| formula | symmetry | case | functional | result | measured |
|---|---|---|---|---|---|
| rhombohedral Ga₂SrAs₂O₇ | R32, rhombohedral | - | r2SCAN meta-GGA | ordinary refractive index 1.787; refractive index for light polarized along the c axis 1.682 | - |
| orthorhombic lithium tantalate (LiTaO₃) | Pnma, orthorhombic | electron transport | r2SCAN with spin–orbit coupling | maximum power factor per unit relaxation time (PF/τ) at 300 K 4.5 ×10¹⁰ W/(m K² s); maximum power factor per unit relaxation time (PF/τ) at 600 K 12 ×10¹⁰ W/(m K² s); maximum power factor per unit relaxation time (PF/τ) at 900 K 21 ×10¹⁰ W/(m K² s) | - |
| Zn2SiO4 | R-3 | electrons | r2SCAN with spin–orbit coupling | maximum power factor per unit relaxation time (PF/τ) at 300 K 2.6 ×10¹⁰ W/(m K² s); maximum power factor per unit relaxation time (PF/τ) at 600 K 7.2 ×10¹⁰ W/(m K² s); maximum power factor per unit relaxation time (PF/τ) at 900 K 13 ×10¹⁰ W/(m K² s) | - |
| melilite-type Be₂Y₂GeO₇ | - | - | r2SCAN meta-GGA | high-frequency dielectric constant 3.53; ionic dielectric constant ε_ion 8.60; optical index n 1.88; birefringence Δn 0.040; reflectivity below the band gap 0.093; optical polarizability 14.3 Å³ per formula unit | - |
| huntite-type YAB | - | - | r2SCAN meta-GGA | ε(0) 10.2 | static permittivity = 11.7 (in the basal plane, 295 K, parallel-plate capacitor) |
| monoclinic MnCsP₄O₁₂ | P2₁, monoclinic | - | HSE06 hybrid DFT | high-frequency dielectric constant 2.58; optical index n 1.61; birefringence Δn 0.051; reflectivity below the band gap 0.054; optical polarizability 21.4 Å³ per formula unit | - |
| CoP2 | P21/c | - | r2SCAN meta-GGA | per-axis rms displacement of Co atoms from equilibrium at 298 K 0.050 Å; per-axis rms displacement of P atoms from equilibrium at 298 K 0.058 Å | - |
| orthorhombic lanthanum titanium trioxide | - | - | PBEsol+U | high-frequency dielectric constant 5.54; ionic dielectric constant ε_ion 18.1; optical index n 2.35; birefringence Δn 0.035; reflectivity below the band gap 0.163; optical polarizability 9.01 Å³ per formula unit | - |
| CsCl-type MgPd | Pm-3m | - | r2SCAN meta-GGA | average Mg vibrational frequency ωav 253 1/cm; average Pd vibrational frequency ωav 109 1/cm | - |
| monoclinic Ti₂La₂O₅Se₂ | C2/m, monoclinic | p-type conduction | HSE06 with spin–orbit coupling | thermopower at 300 K for a doping level of 1e+18 cm⁻³ 469 μV/K; thermopower at 300 K for a doping level of 1e+19 cm⁻³ 271 μV/K; thermopower at 300 K for a doping level of 1e+20 cm⁻³ 84 μV/K; thermopower at 300 K for a doping level of 1e+21 cm⁻³ 27 μV/K | - |
| monoclinic Li₂FeS₂O₈ | - | - | r2SCAN+U | average on-site harmonic force constant for lithium 65 N/m; average on-site harmonic force constant for iron 147 N/m; average on-site harmonic force constant for sulfur 1263 N/m; average on-site harmonic force constant for oxygen 371 N/m | - |
| MgGa2SiN4 | I-42m | holes | r2SCAN with spin–orbit coupling | thermopower at 900 K for a doping level of 1e+18 cm⁻³ 839 μV/K; thermopower at 900 K for a doping level of 1e+19 cm⁻³ 641 μV/K; thermopower at 900 K for a doping level of 1e+20 cm⁻³ 444 μV/K; thermopower at 900 K for a doping level of 1e+21 cm⁻³ 255 μV/K | - |
| monoclinic gallium aluminum telluride GaAlTe₃ | Cc, monoclinic | p-type conduction | HSE06 with spin–orbit coupling | thermopower at 600 K for a doping level of 1e+18 cm⁻³ 536 μV/K; thermopower at 600 K for a doping level of 1e+19 cm⁻³ 342 μV/K; thermopower at 600 K for a doping level of 1e+20 cm⁻³ 175 μV/K; thermopower at 600 K for a doping level of 1e+21 cm⁻³ 69 μV/K | - |
| orthorhombic thallium nickel selenide Tl₂Ni₃Se₄ | Fmmm, orthorhombic | - | r2SCAN meta-GGA | average Tl vibrational frequency ωav 33 1/cm; average Ni vibrational frequency ωav 184 1/cm; average Se vibrational frequency ωav 149 1/cm | - |
| NaNbO3 | R3c | electrons | HSE06 with spin–orbit coupling | maximum power factor per unit relaxation time (PF/τ) at 300 K 26 ×10¹⁰ W/(m K² s); maximum power factor per unit relaxation time (PF/τ) at 600 K 65 ×10¹⁰ W/(m K² s); maximum power factor per unit relaxation time (PF/τ) at 900 K 98 ×10¹⁰ W/(m K² s) | - |
| monoclinic copper titanium selenide Cu₂TiSe₃ | C2/m, monoclinic | - | r2SCAN meta-GGA | upper limit of the phonon spectrum 329 1/cm; zone-center wavenumber νLO of the highest longitudinal mode 328 1/cm; mean phonon frequency 161 1/cm; ΘD from the first moment of the phonon DOS 310 K; largest gap in the vibrational density of states (VDOS) 18 1/cm; zero-point energy 30.0 meV per atom | - |